{"compound": "In1 Nb2 Ru3", "space_group": "P4/mmm", "method": "HISS+SOC", "density of states within about 0.2 eV of the Fermi level [states/eV per atom]": 0.365}
{"compound": "Ag1 La1 Pt2 Si2", "space_group": "P-3m1", "method": "OFR2", "remark": "doubtful: it includes the strain energy of another functional's geometry", "energy of formation [eV/atom]": -0.78}
{"compound": "F6 K1 La1 Pb1", "space_group": "P3", "method": "DFT (PBEsol)", "energy of formation [eV/atom]": -3.27}
{"compound": "LaCeY6Ag4", "space_group": "I4/mmm", "method": "DFT-LDA", "remark": "doubtful", "energy of formation [eV/atom]": -0.20}
{"compound": "Ca2H3Br", "space_group": "P-3m1", "measured": "a = 3.914, c = 6.97 Å (cell quoted from ICSD entry 420928)", "method": "r2SCAN meta-GGA", "density [g/cm³]": 3.009, "mean distance to the nearest neighbour [Å]": 2.439, "lattice constant a [Å]": 3.894, "lattice constant c [Å]": 6.855, "mean distance from the Ca site to its 7 nearest neighbours [Å]": 2.402}
{"compound": "Sr2RuAlO6", "space_group": "Fm-3m", "system": "+1.5% biaxial strain in the (001) plane, other dimensions held", "method": "HSE06 hybrid DFT", "remark": "not the ground state", "calculated band gap [eV]": 1.84}
{"compound": "Cd1 In1 P1 Se1", "space_group": "R3m", "method": "r2SCAN meta-GGA", "hole mass (harmonic mean over directions) [m_e]": 0.179}
{"compound": "Cu1 Sc1 Y2", "space_group": "P4mm", "method": "r2SCAN meta-GGA", "calculated band gap [eV]": 0.00}
{"compound": "Ge3 P4", "space_group": "P-43m", "method": "r2SCAN meta-GGA", "energy of formation [eV/atom]": 0.03}
{"compound": "K3 Rb1 Se2", "space_group": "P-4m2", "method": "r2SCAN meta-GGA", "mean electron mass [m_e]": 0.34}
{"compound": "Mo1 O4 Sn1", "space_group": "I41md", "method": "optB86b-vdW", "remark": "not the ground state; doubtful: it includes the strain energy of another functional's geometry", "energy of formation [eV/atom]": -1.91}
{"compound": "LiThNTe", "space_group": "R-3m", "method": "DFT (PBEsol)", "remark": "without LO-TO splitting", "top optical phonon [cm-1]": 559}